DFT results

With PBE0, we obtain for Ba2Sc2O5 (Ima2) a volume of 16.2 Å³/atom.
With r²SCAN, we obtain for Sc$_{2}$TiN$_{3}$ (I4/mmm) a volume of 10.7 Å³/atom.
Calculations on La$_{2}$CoC (Immm) with r²SCAN yield a volume of 24.7 Å³/atom.
With r²SCAN+rVV10, we obtain for InSiS$_{3}$ (R$\bar{3}$) a volume of 21.7 Å³/atom.
Calculations on Li4ThPt2 (P42/mnm) with r²SCAN yield a volume of 17.5 Å³/atom.
With HSE06, we obtain for BaGaAlO$_{4}$ (C2) a volume of 15.4 Å³/atom.
Calculations on Li$_{3}$Ba$_{2}$NbN$_{4}$ (C2/c) with r²SCANh yield a volume of 15.3 Å³/atom.
With r²SCAN+rVV10, we obtain for In$_{2}$Te (P$\bar{3}$m1) a volume of 30.1 Å³/atom.
Calculations on Ag$_{2}$HgCl$_{5}$ (C2/c) with r²SCAN+rVV10 yield a volume of 25.4 Å³/atom.
Calculations on Ca4CrN4 (Pnma) with r²SCAN yield a volume of 16.5 Å³/atom.
With r²SCAN, we obtain for ω-RuCu$_{2}$Al$_{7}$ a volume of 15.1 Å³/atom.
With r²SCAN, we obtain for RbC$_{6}$ (P6$_{3}$/mmc) a volume of 12.9 Å³/atom.
Calculations on LiNbO3-type MgTiO3 (R3c) with r²SCAN yield a volume of 10.2 Å³/atom. In the lab, MgTiO3 (R-3) shows a volume of 10.25 Å³/atom (diffraction).
Calculations on PbNd2Si2Se8 (Cc) with r²SCAN+rVV10 yield a volume of 26.8 Å³/atom.
Calculations on Hf$_{2}$Zn$_{3}$ (Cmcm) with r²SCAN yield a volume of 17.2 Å³/atom.
With r²SCAN, we obtain for Ni$_{7}$Ge$_{3}$ (C2/m) a volume of 11.3 Å³/atom.